C$_8$H$_8$I$_4$ (P2$_1$/c), +3% [010] uniaxial strain; r²SCAN+D3(BJ); hole effective mass (harmonic mean over directions): 1.384 m0
Bi$_2$CdSr$_2$ (Cmc2$_1$); DFT-r2SCAN (remark: without LO-TO splitting); highest phonon wavenumber at q = 0 (without LO–TO splitting): 144 1/cm
Ni$_5$Pt$_7$ (Pmm2), (010) in-plane biaxial strain of +2%; DFT-PBEsol; DOS within ~0.4 eV of E$_F$: 1.458 states/eV per atom; spin polarization P close to the Fermi level: -41.51 %; largest local spin magnetic moment μ$_{spin}$: 0.810 Bohr magnetons; energy relative to the unstrained structure: 12.42 meV atom⁻¹; average in-plane stress (σ$_{xx}$ + σ$_{yy}$)/2 (tensile > 0): 7.596 GPa
Y$_2$STeH$_2$ (P$\bar{3}$m1); PBEsol+SOC; effective mass of electrons: 0.26 m0
Mg$_4$BC (P3m1); DFT-HSE06; DOS within ~0.4 eV of E$_F$: 0.249 states/eV per atom
C$_{10}$H$_4$F$_3$NO$_2$S (P2$_1$/c), pressure: 8 GPa; rVV10 (remark: without LO-TO splitting); highest phonon wavenumber at q = 0 (without LO–TO splitting): 3299 1/cm
Ru$_2$W$_3$Ta$_3$ (Immm); MACE-MPA-0 (machine-learned potential); compression modulus: 281 GPa
C16H8Br8GaS4Se8 (C2/c), -0.5% uniaxial strain along [001]; r²SCAN+D3(BJ)-ATM; volume: 18.9 Å3/atom; vs observed: unstrained C16H8Br8GaS4Se8 (C2/c): volume = 19.03 Å³/atom (293 K, diffraction)
AlPd6Te (P4/mmm); optB88-vdW; DOS within ~0.2 eV of E$_F$: 0.667 states/eV per atom
OsY$_6$O$_{12}$ (R$\bar{3}$); DFT (LDA); computed VBM–CBM gap: 0.00 eV
Fe$_2$Sr$_2$NaN$_3$ (C2/c), -1.5% [100] uniaxial strain; DFT-r2SCAN (remark: doubtful); hole effective mass (harmonic mean over directions): 1.220 m0
Mo$_8$Nb$_2$Ta (C2/m), (001) in-plane biaxial strain of +2%; DFT-r2SCAN; volume: 16.5 Å3/atom
SnPdTa$_6$ (P3); HSEsol (remark: doubtful: the average over energy may be far from the value at the Fermi level itself, and can even change the other way); DOS within ~0.4 eV of E$_F$: 0.796 states/eV per atom
SnSTe (P3m1); SCAN+rVV10; DOS within ~0.2 eV of E$_F$: 0.306 states/eV per atom; Fermi-surface average of v$_F$: 4.018 10⁵ m/s; relative energy E$_{rel}$ (reference: P2/m structure): 48.42 meV atom⁻¹
wurtzite-stannite CZSiS, -0.75% [001] uniaxial strain; DFT-r2SCAN; median optical transition energy E$_{med}$: 6.170 eV; energy relative to the unstrained structure: 0.499 meV atom⁻¹; uniaxial tensile stress (negative in compression): -1.109 GPa
stannite Cu2CdSnS4 (I-42m), -0.5% uniaxial strain along [100]; DFT-HSE06; computed smallest direct gap: 1.245 eV; energy relative to the unstrained structure: 0.084 meV atom⁻¹; uniaxial tensile stress (negative in compression): -0.217 GPa; vs observed: unstrained Cu2CdSnS4 (I-42m): band gap = 1.37 eV